According to hybrid DFT (HSE06), ZnCd₄S₅ (I4̄m2) (under biaxial strain of -2.4% in the (001) plane, other dimensions fixed) has a calculated smallest direct gap of 2.365 eV and a median energy of the optical transitions of 7.218 eV.

According to M05-2X, Sn2Pb2SSe3 (P3m1) has a calculated smallest direct gap of 3.397 eV.

According to DFT (PBEsol), α-V₂Mg₂O₇ (P2₁/c) (uniaxially strained by -2% along [010]) has a calculated smallest direct gap of 3.211 eV.

According to HSE06@PBE, a sheet of SnZnSe2 has a calculated smallest direct gap of 2.256 eV.

At the DD-PBE0 level, BaHSI (P6₃mc) shows a calculated smallest direct gap of 5.941 eV.

At the HSE06+D3(BJ) level, C14H14B2N2O12Pt (P-1) (at 1.5 GPa) shows a calculated smallest direct gap of 2.825 eV.

At the SCAN level, ZnMgS₂ (P4̄m2) (biaxially strained by -0.75% in the (001) plane) shows a calculated smallest direct gap of 3.257 eV.

According to sX-LDA, VCu₂AgSe₄ (P4̄2m) has a calculated smallest direct gap of 1.617 eV.

At the hybrid DFT (HSE06) level, K₂CaSe₂ (P3̄m1) (biaxially strained by -0.8% in the (101̄0) plane) shows a calculated smallest direct gap of 3.062 eV, a hole mass (harmonic mean over directions) of 2.293 m_e, an energy relative to the unstrained cell of 0.457 meV/atom and a mean in-plane stress, positive in tension of -0.268 GPa.

According to B3PW91, PbMg₂S₃ (P3̄m1) has a calculated smallest direct gap of 2.992 eV.

According to B1WC, AgCd2InSe4 (Cm) has a calculated smallest direct gap of 0.686 eV.

At the DFT-LDA level, CS₁₄ (R3̄m) (at 8 GPa) shows a calculated smallest direct gap of 2.066 eV.

At the HSEsol level, hexagonal LiO (P63/mmc) (started as P63/mmc) shows a calculated smallest direct gap of 4.262 eV. As measured, it has an optical gap of 3.0 eV (powder, 295 K, UV/Vis diffuse reflectance).

According to AM05, Mg₄S₂SeTe (P3m1) (biaxially strained by +2% in the (0001) plane) has a calculated smallest direct gap of 1.643 eV.

According to DFT (PBEsol), 21R-SiC (at 4 GPa) has a calculated smallest direct gap of 2.835 eV. As measured, SiC (3C, F-43m) at ambient pressure has a smallest direct gap of 6.0 eV (298 K).

According to optB86b-vdW, PdBa₂Se (R3̄m) has a calculated smallest direct gap of 0.862 eV.

At the DD-PBE0 level, POI₃ (Pmn2₁) shows a calculated smallest direct gap of 4.301 eV.

At the GW (G0W0 from PBE) level, C₂₂H₈S₆ (P1̄) (at 1 GPa) shows a calculated smallest direct gap of 1.998 eV.

According to HSEsol, RbTlSc2Se4 (P-6m2) has a calculated smallest direct gap of 2.585 eV and a hole mass (harmonic mean over directions) of 0.539 m_e.

According to hybrid DFT (HSE06), InCs₂H₅ (P4/mmm) has a calculated smallest direct gap of 2.902 eV and a hole mass (harmonic mean over directions) of 0.789 m_e.

According to r2SCAN+rVV10, MoSe₃ (Pnma) has a calculated smallest direct gap of 0.287 eV.

According to r2SCAN50, ZnAg₂I₄ (Aem2) has a calculated smallest direct gap of 5.057 eV.

At the PBEsol+D3(BJ) level, InCd₂SbO₆ (R3) (uniaxially strained by +0.75% along [0001]) shows a calculated smallest direct gap of 0.716 eV.

According to hybrid DFT (HSE06), GaMgF₅ (P1̄) has a calculated smallest direct gap of 7.073 eV.